At the DFT-LDA level, CoNiSi4 (R-3m) shows a DOS near EF (about ±0.2 eV) of 0.182 states/eV per atom.
At the DFT (PBE) level, TiAg2Al (P4mm) (on the lattice of TiCu2Al) shows a DOS near EF (about ±0.2 eV) of 0.573 states/eV per atom and an avg. Fermi velocity vF of 4.109 10⁵ m/s.
According to r2SCAN meta-GGA, vacancy-ordered double perovskite cesium hexachlorotungstate(IV) has a DOS near EF (about ±0.2 eV) of 1.477 states/eV per atom.
According to DFT (PBEsol), rock salt niobium(IV) carbide (+1.6% biaxial strain in the (111) plane) has a DOS near EF (about ±0.2 eV) of 0.367 states/eV per atom, an avg. Fermi velocity vF of 7.987 10⁵ m/s, an isotropically averaged Drude plasma energy of 7.462 eV, a basal-plane Drude plasma energy ħω_p of 7.399 eV, an intraband plasma frequency ωp (E ∥ c) of 7.585 eV and a (ρλ)_avg over directions of 7.170 10⁻¹⁶ Ω m².
According to DFT (PBEsol), Hf2Ge (I4/mcm) has a DOS near EF (about ±0.2 eV) of 0.391 states/eV per atom, an isotropically averaged Drude plasma energy of 3.841 eV, a basal-plane Drude plasma energy ħω_p of 2.919 eV, an intraband plasma frequency ωp (E ∥ c) of 5.216 eV, a (ρλ)_avg over directions of 17.35 10⁻¹⁶ Ω m² and a ρλ figure of merit for basal-plane transport of 27.33 10⁻¹⁶ Ω m².
At the r2SCAN meta-GGA level, tetragonal zirconium dihydride (-3.6% uniaxial strain along [100], other dimensions held) shows a DOS near EF (about ±0.2 eV) of 0.214 states/eV per atom, an avg. Fermi velocity vF of 4.274 10⁵ m/s, an isotropically averaged Drude plasma energy of 3.768 eV, a (ρλ)_avg over directions of 18.35 10⁻¹⁶ Ω m², a strain energy per atom of 9.140 meV atom⁻¹ and a uniaxial stress σ (positive in tension) of -8.680 GPa.
According to WC, WTiC2 (P-6m2) has a DOS near EF (about ±0.2 eV) of 0.668 states/eV per atom and an avg. Fermi velocity vF of 2.663 10⁵ m/s.
At the DFT (PBEsol) level, tetragonal tin(II) sulfide (#131) shows a DOS near EF (about ±0.2 eV) of 0.490 states/eV per atom and an avg. Fermi velocity vF of 5.078 10⁵ m/s.
According to DFT (PBEsol), hexagonal VNbN2 (#187) has a DOS near EF (about ±0.2 eV) of 0.156 states/eV per atom, an avg. Fermi velocity vF of 2.428 10⁵ m/s, an isotropically averaged Drude plasma energy of 1.604 eV, a basal-plane Drude plasma energy ħω_p of 1.739 eV, a (ρλ)_avg over directions of 51.17 10⁻¹⁶ Ω m² and a ρλ figure of merit for basal-plane transport of 44.62 10⁻¹⁶ Ω m².
At the DFT (PBEsol) level, AuGa2 (Fm-3m) (at 5 GPa) shows a DOS near EF (about ±0.2 eV) of 0.278 states/eV per atom, an avg. Fermi velocity vF of 11.54 10⁵ m/s, an isotropically averaged Drude plasma energy of 7.683 eV and a (ρλ)_avg over directions of 10.83 10⁻¹⁶ Ω m².
At the PBEsol+SOC level, orthorhombic AgTaW2 (#35) shows a DOS near EF (about ±0.2 eV) of 0.621 states/eV per atom and an avg. Fermi velocity vF of 4.639 10⁵ m/s.
At the DFT (PBE) level, B2 cobalt aluminide (#221) shows a DOS near EF (about ±0.2 eV) of 0.430 states/eV per atom and an avg. Fermi velocity vF of 2.779 10⁵ m/s.
According to DFT (PBEsol), hcp cadmium metal (#194) (remark: doubtful) has a DOS near EF (about ±0.2 eV) of 0.224 states/eV per atom.
At the r²SCAN+D3(BJ)-ATM level, TaGaN2 (P3m1) (on the lattice of TaAlN2) shows a DOS near EF (about ±0.2 eV) of 0.403 states/eV per atom, an avg. Fermi velocity vF of 3.953 10⁵ m/s, an isotropically averaged Drude plasma energy of 4.014 eV, a basal-plane Drude plasma energy ħω_p of 3.592 eV, an intraband plasma frequency ωp (E ∥ c) of 4.746 eV and a (ρλ)_avg over directions of 13.23 10⁻¹⁶ Ω m².
At the r2SCAN meta-GGA level, cubic Mg2FeBr6 (#225) shows a DOS near EF (about ±0.2 eV) of 0.459 states/eV per atom, a DOS spin polarization near EF of -80.23 % and a largest local magnetic moment (spin contribution) of 3.777 μ_B.
According to DFT (PBE), L12 Au3Ag (#221) (remark: doubtful) has a DOS near EF (about ±0.2 eV) of 0.330 states/eV per atom.
According to DFT-LDA, hexagonal tungsten carbide (#187) (at 2.5 GPa) has a DOS near EF (about ±0.2 eV) of 0.149 states/eV per atom, an isotropically averaged Drude plasma energy of 3.460 eV, a basal-plane Drude plasma energy ħω_p of 3.522 eV, an intraband plasma frequency ωp (E ∥ c) of 3.333 eV, a (ρλ)_avg over directions of 23.48 10⁻¹⁶ Ω m² and a ρλ figure of merit for basal-plane transport of 22.13 10⁻¹⁶ Ω m².
According to DFT-LDA, Heusler ScCu2In has a DOS near EF (about ±0.2 eV) of 0.346 states/eV per atom, an avg. Fermi velocity vF of 6.168 10⁵ m/s, a Hill shear modulus of 55.32 GPa, a Hill-averaged Young's modulus of 144.4 GPa, an elastic modulus C11 of 162.3 GPa and an elastic modulus C12 of 104.4 GPa.
At the PW91 level, cubic TaWTi2 (#216) shows a DOS near EF (about ±0.2 eV) of 1.579 states/eV per atom, an avg. Fermi velocity vF of 3.781 10⁵ m/s, a DOS spin polarization near EF of 0.05 % and a largest local magnetic moment (spin contribution) of 0.478 μ_B.
According to DFT (PBE), hexagonal nickel monoaluminide (#187) (on the lattice of TiAl) has a DOS near EF (about ±0.2 eV) of 0.770 states/eV per atom, an avg. Fermi velocity vF of 3.738 10⁵ m/s, a largest local magnetic moment (spin contribution) of 0.000 μ_B, an isotropically averaged Drude plasma energy of 4.786 eV, a basal-plane Drude plasma energy ħω_p of 3.987 eV and an intraband plasma frequency ωp (E ∥ c) of 6.076 eV.
According to r2SCAN meta-GGA, tetragonal VTiNbN3 (#107) has a DOS near EF (about ±0.2 eV) of 0.590 states/eV per atom, an isotropically averaged Drude plasma energy of 6.518 eV, a basal-plane Drude plasma energy ħω_p of 7.922 eV, an intraband plasma frequency ωp (E ∥ c) of 1.389 eV, a (ρλ)_avg over directions of 6.653 10⁻¹⁶ Ω m² and a ρλ figure of merit for basal-plane transport of 4.554 10⁻¹⁶ Ω m².
According to DFT-LDA, fluorite-type LuH2 (Fm-3m) has a DOS near EF (about ±0.2 eV) of 0.193 states/eV per atom, an avg. Fermi velocity vF of 7.104 10⁵ m/s, an isotropically averaged Drude plasma energy of 5.143 eV and a (ρλ)_avg over directions of 13.51 10⁻¹⁶ Ω m².
At the r2SCAN meta-GGA level, cubic titanium (#225) (+1.6% biaxial strain in the (111) plane) shows a DOS near EF (about ±0.2 eV) of 1.592 states/eV per atom, an avg. Fermi velocity vF of 3.388 10⁵ m/s, an isotropically averaged Drude plasma energy of 5.475 eV, a basal-plane Drude plasma energy ħω_p of 5.506 eV, an intraband plasma frequency ωp (E ∥ c) of 5.411 eV and a (ρλ)_avg over directions of 6.164 10⁻¹⁶ Ω m². Experiment gives unstrained Ti (P63/mmc) a plasma energy of 2.52 eV (Drude fit by eye to infrared optical constants).
At the AM05 level, α′-Ag3In (#221) shows a DOS near EF (about ±0.2 eV) of 0.290 states/eV per atom and an avg. Fermi velocity vF of 12.46 10⁵ m/s.
According to DFT (PBEsol), rock salt yttrium monosulfide (#225) (+1.6% biaxial strain in the (001) plane) has a DOS near EF (about ±0.2 eV) of 0.449 states/eV per atom, an avg. Fermi velocity vF of 8.753 10⁵ m/s, an isotropically averaged Drude plasma energy of 6.785 eV, a basal-plane Drude plasma energy ħω_p of 6.728 eV, an intraband plasma frequency ωp (E ∥ c) of 6.897 eV and a (ρλ)_avg over directions of 9.998 10⁻¹⁶ Ω m².
At the r2SCAN meta-GGA level, B2 ruthenium aluminide (at 5 GPa) shows a DOS near EF (about ±0.2 eV) of 0.735 states/eV per atom, an avg. Fermi velocity vF of 5.950 10⁵ m/s, an isotropically averaged Drude plasma energy of 8.182 eV and a (ρλ)_avg over directions of 5.460 10⁻¹⁶ Ω m².
According to DFT (PBEsol), D019 Ti3Sn (#194) has a DOS near EF (about ±0.2 eV) of 1.024 states/eV per atom.
At the DFT (PBEsol) level, RuCu2Al (F-43m) (on the lattice of NiCu2Al) (remark: doubtful) shows a DOS near EF (about ±0.2 eV) of 0.325 states/eV per atom.
At the DFT-LDA level, cubic Laves phase SrIr2 (-1.5% biaxial strain in the (001) plane) shows a DOS near EF (about ±0.2 eV) of 1.035 states/eV per atom.
At the DFT (PBEsol) level, CdGeN2 (R3m) (on the lattice of ZnGeN2) shows a DOS near EF (about ±0.2 eV) of 0.096 states/eV per atom.
According to revTPSS, HfOs (Pm-3m) has a DOS near EF (about ±0.2 eV) of 0.145 states/eV per atom.
At the DFT-LDA level, hexagonal Ru3Ni (#187) shows a DOS near EF (about ±0.2 eV) of 0.929 states/eV per atom and an avg. Fermi velocity vF of 4.167 10⁵ m/s.